First-principles data

* LuCuS2 in P63/mmc, no. 194: r2SCAN mean atomic volume 24 Å³/atom; vs experimental value: LuCuS2 (Pnma): volume = 20.06 Å³/atom (diffraction)
* Heusler Co2TiAl in Fm-3m, no. 225: r2SCAN mean atomic volume 12 Å³/atom
* MgHgGe2P4 in I-4, no. 82: r2SCAN+rVV10 mean atomic volume 22 Å³/atom
* Sc3ZnC in Imma, no. 74: r2SCAN mean atomic volume 18 Å³/atom
* zinc-blende InP: HSE06 mean atomic volume 26 Å³/atom; vs experimental value: volume = 25.03 Å³/atom (diffraction)
* Ag2CdZn3Ga2S8 in P1, no. 1: r2SCAN+rVV10 mean atomic volume 21 Å³/atom
* K2Zn3SiAs4 in Ibam, no. 72: r2SCAN mean atomic volume 23 Å³/atom
* Zn2Ti3O8 in P63mc: r2SCANh mean atomic volume 11 Å³/atom
* Pt4Au5 in I4/mmm, no. 139: vdW-DF-cx mean atomic volume 16 Å³/atom
* Ga7Pb2 in P-31m, no. 162: r2SCAN mean atomic volume 22 Å³/atom
* GaSiO3 in P1, no. 1: r2SCAN mean atomic volume 15 Å³/atom
* Mn3Sn in Fm-3m, no. 225: r2SCAN mean atomic volume 16 Å³/atom; vs experimental value: Mn3Sn (P63/mmc): volume = 15.77 Å³/atom (diffraction)
* Fe4Zn5 in I4/mmm, no. 139: r2SCAN mean atomic volume 13 Å³/atom
* CIPS (CuInP2S6): r2SCAN mean atomic volume 22 Å³/atom
* AgZnInTe3 in Cm, no. 8: r2SCAN mean atomic volume 32 Å³/atom
* Ti6C3O2 in C2/m, no. 12: r2SCAN mean atomic volume 11 Å³/atom
* Ba2OTe in P4/nmm: HSEsol mean atomic volume 36 Å³/atom; vs experimental value: volume = 31.49 Å³/atom (200 K, diffraction)
* Hf7TiO16 in P1: r2SCANh mean atomic volume 11 Å³/atom
* Hf5Sn3 in P63/mcm, no. 193: r2SCAN mean atomic volume 22 Å³/atom; vs experimental value: volume = 21.79 Å³/atom (diffraction)
* CaMg2Bi2 in P-3m1, no. 164: HSE06 mean atomic volume 30 Å³/atom; vs experimental value: volume = 29.76 Å³/atom (diffraction)
* CsPt2S3 in R-3m, no. 166: HSE06 mean atomic volume 26 Å³/atom
* BaPdSb2 in Cmcm, no. 63: r2SCAN mean atomic volume 28 Å³/atom
* SrZn2As2 in P-3m1, no. 164: r2SCAN mean atomic volume 22 Å³/atom
* Ag3AuS2 in R-3m, no. 166: r2SCAN mean atomic volume 25 Å³/atom; vs experimental value: Ag3AuS2 (P4132): volume = 19.13 Å³/atom (diffraction)
* HfNb2Mo in Fm-3m, no. 225: r2SCAN mean atomic volume 18 Å³/atom
* Mg2GeO4 in P4122, no spin: r2SCAN mean atomic volume 10 Å³/atom; vs experimental value: Mg2GeO4 (Fd-3m): volume = 10.01 Å³/atom (diffraction)
* PrNi in Cmcm: r2SCAN mean atomic volume 22 Å³/atom; vs experimental value: volume = 22.06 Å³/atom (diffraction)
* Sc4NbN5 in I4/m, no. 87: r2SCAN mean atomic volume 11 Å³/atom
* Mg2CdSe3 in Cmc21, no. 36: r2SCAN mean atomic volume 27 Å³/atom
* CrAsS3 in C2/m, no. 12: r2SCAN+rVV10 mean atomic volume 21 Å³/atom
* CsTmHgS3 in Cmcm: r2SCAN+rVV10 mean atomic volume 27 Å³/atom
* CaCu4As2 in R-3m, no. 166: r2SCAN+rVV10 mean atomic volume 16 Å³/atom